| Formula | Symmetry | Case | Theory | Calculated band gap [eV] | experiment |
|---|---|---|---|---|---|
| orthorhombic Mg1 O3 Zn2 | No. 44 | +1% isotropic strain within the (001) plane | HSE06@PBE | 3.14 | Mg1 O3 Zn2 (alloy, P63mc): band gap = 3.99 eV (film, optical transmission) |
| hexagonal Ag1 Cs3 O1 | No. 194 | -3% isotropic strain within the (10-10) plane | HSE06@PBE | 2.46 | - |
| ZnSn3S4 | R-3m | on the lattice of CdSn3S4 | DFT-PBEsol | 0.00 | - |
| InGa3Al3As7 | Cm | on the lattice of InGa3Al3P7 | HSE06@PBE | 1.75 | - |